DFT results

As measured, NaInSe2 (R-3m) has a volume of 23.79 Å³/atom (diffraction).
Q: What does DFT-HSE06 give for NaInSe2 (I-42d)?
A: The average volume per atom is 31 A^3/atom.

Q: What does DFT-PBEsol give for Pb1 Si1 Y2 (Amm2)?
A: The mean density of states in a window of roughly ±0.2 eV centred on EF is 0.518 states/eV per atom, the Fermi-surface average of vF is 4.514 10⁵ m/s, the Voigt–Reuss–Hill shear modulus is 45.80 GPa, the Young's modulus (Voigt–Reuss–Hill average) is 114.8 GPa, the Poisson's ratio (Hill) is 0.253 and the longitudinal sound speed in the polycrystalline material is 4.449 km s⁻¹.

Q: What does r2SCAN+D3(BJ) give for C₃H₁₂AlN (R3m) (remark: doubtful)?
A: The hole conductivity effective mass (directional harmonic mean) is 3.376 m₀.

In experiments on N1 Nb1 (cubic, Fm-3m) at ambient pressure, the density is 8.47 g/cm³ (298 K).
Q: What does DFT-r2SCAN give for N1 Nb1 (Fm3̄m) (at 1.5 GPa)?
A: The calculated density is 8.314 g/cm³, the average distance from each atom to its closest neighbor is 2.202 Å and the closest interatomic contact involving niobium is 2.202 Å.

Q: What does DFT (LDA) give for Be1 Br2 (Ibam)?
A: The calculated lowest direct bandgap is 5.104 eV.

Task: estimate the PBEsol+DMFT result for Br6 Mn1 Ru1 (C2/m) (-2.4% biaxial strain in the (010) plane).
Answer: largest paramagnetic-state d-shell local moment at long times 4.775 μ_B and largest instantaneous d-electron local moment 4.797 μ_B

When unstrained Co1 Sn2 (tetragonal, I4/mcm) is measured, a = 6.361, c = 5.45 Å.
Q: What does DFT-r2SCAN give for Co1 Sn2 (I4/mcm) (+2% uniaxial strain along [100])?
A: The c-axis length is 5.406 Å, the calculated density is 8.983 g/cm³, the average distance from each atom to its closest neighbor is 2.710 Å, the min. Sn–1NN distance is 2.713 Å, the longest Sn–X distance (X = first-shell neighbor) is 3.450 Å and the mean transverse strain ε_trans is -0.404 %.

Task: estimate the rev-vdW-DF2 result for S2 Se4 Ti2 W1 (P3m1) (on the lattice of WMo2S2Se4).
Answer: calculated bandgap energy 0.0 eV

Q: What does BEEF-vdW give for Ba3Mn2FeO9 (P3m1) (-1.5% biaxial strain in the (0001) plane)?
A: The net magnetic moment μ is 0.3 μB per atom.

Q: What does EAM (force field) give for Pd7 Ta1 (C2/m) (remark: without LO-TO splitting)?
A: The highest phonon wavenumber at q = 0 (without LO–TO splitting) is 204 cm⁻¹.

Task: estimate the DFT-r2SCAN result for La1 O1 Te1 (Cmce).
Answer: unit-cell parameter a 14.12 Å, b lattice parameter 6.357 Å, c-axis length 6.349 Å, calculated density 6.587 g/cm³, average distance from each atom to its closest neighbor 2.553 Å and min. O–1NN distance 2.434 Å

Task: estimate the N12 result for AgZn2GaTe4 (I-42m).
Answer: average volume per atom 29 A^3/atom

Q: What does DFT-r2SCAN give for Ga2 Sr1 Zn1 (Cmcm)?
A: The mean density of states in a window of roughly ±0.2 eV centred on EF is 0.310 states/eV per atom.

Q: What does DFT-HSE06 give for Ca2Lu2O5 (P4/mmm)?
A: The conduction-band effective mass is 0.39 m₀.

Q: What does DFT-PBEsol give for Hf1 O4 Sn1 (Pnc2)?
A: The calculated bandgap energy is 3.0 eV.

Task: estimate the HSE06+D3 result for C₁₆H₂₈CuN₂O₂ (C2/c).
Answer: unit-cell parameter a 10.94 Å, b lattice parameter 9.756 Å, c-axis length 16.02 Å, calculated density 1.344 g/cm³, average distance from each atom to its closest neighbor 1.140 Å and β (conventional cell) 95.94 °

Task: estimate the DFT-PBEsol result for As1 In6 N4 P1 (P3m1).
Answer: average volume per atom 19 A^3/atom

Q: What does SOGGA give for Sr2MgBr6 (C2/m)?
A: The average high-frequency dielectric constant is 3.717 and the directionally averaged long-wavelength refractive index is 1.928.

Task: estimate the MS-PBEl result for Ba2TaSnO6 (P4/mmm).
Answer: formation enthalpy -2.5 eV per atom

Q: What does PET-OMAD-S (machine-learned potential) give for Be1 Pb4 S3 Se2 (I4/mmm)?
A: The lowest zone-center optical phonon frequency (negative if imaginary) is -309.4 cm⁻¹.

Task: estimate the vdW-DF-C09 result for AuAlO2 (Pna21) (on the lattice of AgAlO2).
Answer: conduction-band effective mass 0.72 m₀

Q: What does r2SCAN+SOC give for KNp2Te6 (Immm) (+3% biaxial strain in the (001) plane) (remark: doubtful: the k-mesh, or the interpolation on it, may be too coarse)?
A: The max. atomic spin moment ms is 3.356 μ_B.

Q: What does DFT-HSE06 give for Au1 Ni3 Sb1 Sn2 (Cm)?
A: The mean density of states in a window of roughly ±0.2 eV centred on EF is 0.339 states/eV per atom.

Task: estimate the PET-OMat-S (machine-learned potential) result for MoVGaC (P-3m1).
Answer: lowest zone-center optical phonon frequency (negative if imaginary) 89.01 cm⁻¹